Simulation summary

formula & symmetry & case & functional & calculated smallest direct gap [eV] & lab value \\
\hline
SnS & Cmc2₁, no. 36 & P = 2 GPa & PBE0 & 1.920 & SnS (orthorhombic puckered-layer (Pmcn), Pnma) at ambient pressure: smallest direct gap 1.28 eV (300 K, polarized reflection/transmission) \\